We ran PET-OMat-S (machine-learned potential) on Y2Sc2InN5 in R3m and found that its volume is 13.1 Å³/atom.
When wurtzite SiC (+1% biaxial strain in the (11-20) plane) is calculated with MEAM (force field), the volume is 10.5 Å³/atom. Experiment gives unstrained SiC (P63mc) a volume of 10.34 Å³/atom (diffraction).
We ran vdW-DF-cx on orthorhombic Nb1 O5 W1 in Amm2 (remark: doubtful: it includes the strain energy of another functional's geometry) and found that its formation energy is -2.34 eV/atom.
We ran PET-OMat-S (machine-learned potential) on CuGaO2 in Cmc21 (at 2.5 GPa) and found that its volume is 11.7 Å³/atom. As measured, CuGaO2 (R-3m) at ambient pressure has a volume of 11.32 Å³/atom (diffraction).
When rhombohedral As2 Sn1 Zn1 in R3m is calculated with PET-OMat-S (machine-learned potential), the formation energy is -0.15 eV/atom. Measurements on As2 Sn1 Zn1 (I-42d) find a formation enthalpy of -58.6 kJ/mol.
We ran GGA-PBEsol on rhombohedral In1 O4 Sc1 Zn1 in R3m (remark: without LO-TO splitting) and found that its highest zone-center phonon is 634 cm-1.
We ran GGA-PBE on a sheet of HfSTe (+1% biaxial strain in its plane) and found that its lowest optical phonon at the zone centre (negative if imaginary) is 84.59 cm⁻¹.
We ran PET-OMat-S+D3(BJ) (machine-learned potential) on trigonal ordered In0.5Ga0.5Te in P-3m1 and found that its volume is 32.5 Å³/atom.
When hexagonal Co2 Si1 in P63/mmc (at 16 GPa) is calculated with PET-OMAD-S (machine-learned potential), the volume is 9.7 Å³/atom. In experiments on Co2 Si1 (Pnma) at ambient pressure, the volume is 10.89 Å³/atom (diffraction).
We ran r²SCAN on tetragonal Hg1 Pb4 Pd1 in I422 (-2% uniaxial strain along [001]) and found that its density of states within about 0.2 eV of the Fermi level is 0.393 states/eV per atom, its energy relative to the unstrained cell is 1.631 meV/atom and its uniaxial stress, positive in tension is -0.989 GPa.
When orthorhombic ordered In0.25Al0.75Sb in Pmm2 is calculated with MACE-MPA-0 (machine-learned potential), the volume is 31.3 Å³/atom.
We ran GGA-PBE on In4GaN3As2 in R3m (at 5 GPa) and found that its volume is 18.7 Å³/atom.